First-principles data

formula & space group & system & functional & volume [Å³ per atom] & measured \\
\hline
Ba$_{2}$BiSbO$_{6}$ & P4/mmm, No. 123 & - & CHGNet 0.3.0 (machine-learned potential) & 16.7 & Ba2BiSbO6 (R-3): volume = 15.66 Å³/atom (diffraction) \\
PdNiSi$_{2}$ & Pmn2$_{1}$, No. 31 & - & MACE-MPA-0 (machine-learned potential) & 13.5 & - \\
TaVO$_{5}$ & Pm, No. 6 & at 3 GPa & PBEsol & 11.9 & TaVO5 (Pnma) at ambient pressure: volume = 16.19 Å³/atom (diffraction) \\
Li$_{4}$CSe$_{6}$O & P31m, No. 157 & - & PBE+D3 & 18.4 & - \\
Ni$_{2}$Mo & P6$_{3}$/mmc, No. 194 & - & EAM (force field) & 12.8 & - \\
GeSe$_{2}$ & P$\bar{3}$m1, No. 164 & - & LDA & 21.3 & - \\
ordered Hf$_{0.5}$Ti$_{0.5}$Si & Cmmm, No. 65 & - & PBEsol & 15.6 & - \\
MgCl$_{2}$ & P4$_{2}$/mnm, No. 136 & - & MACE-MPA-0 (machine-learned potential) & 22.5 & MgCl2 (P-3m1): volume = 22.68 Å³/atom (diffraction) \\
Ba$_{2}$ZrPbO$_{6}$ & P4/mmm, No. 123 & biaxially strained by +0.5% in the (110) plane & PET-OMat-S (machine-learned potential) & 15.9 & - \\
NbSTe & F-43m & - & PBEsol & 23.9 & - \\
HfPtS4 & P2/m & - & rVV10 & 21.1 & - \\
B-type Sc$_{2}$O$_{3}$ & - & +1.5% [001] uniaxial strain & rigid-ion Morse (force field) & 11.6 & unstrained Sc2O3 (Ia-3): volume = 11.89 Å³/atom (296 K, diffraction) \\
ordered AuTa$_{0.5}$Nb$_{0.5}$S$_{3}$ & Pmc2$_{1}$, No. 26 & - & PBE & 22.2 & - \\
ordered Zr$_{0.5}$Ti$_{0.5}$N & P$\bar{6}$m2, No. 187 & biaxially strained by +0.75% in the (0001) plane & PET-OMAD-S (machine-learned potential) & 10.6 & - \\
MnAl & Pm-3m & - & PBEsol & 12.4 & - \\
ordered Hf$_{0.5}$Ti$_{0.5}$I$_{4}$ & C2, No. 5 & - & PBE+D3(BJ) & 37.6 & - \\
ZrMoN$_{2}$ & P4/mmm, No. 123 & - & PBEsol & 10.8 & - \\
ordered Sn$_{0.875}$Si$_{0.125}$ & P3m1, No. 156 & - & GFN1-xTB (tight binding) & 32.6 & - \\
ordered InP$_{0.5}$As$_{0.25}$Sb$_{0.25}$ & R3m, No. 160 & - & PBE & 29.6 & - \\
Ge3Si13 & Cm & +0.8% biaxial strain in the (001) plane & GFN1-xTB (tight binding) & 22.6 & - \\
PbGeTi$_{2}$O$_{6}$ & P4/mmm, No. 123 & at 10 GPa & PET-OMAD-S (machine-learned potential) & 11.1 & - \\
Ga$_{6}$P$_{4}$SbAs & Cm, No. 8 & - & MACE-MPA-0+D3(BJ) (machine-learned potential) & 21.9 & - \\
spinel CuCr$_{2}$S$_{4}$ & - & - & MACE-MPA-0 (machine-learned potential) & 17.3 & volume = 16.88 Å³/atom (diffraction) \\
Li2HfMoO6 & R3 & - & AM05 & 11.3 & - \\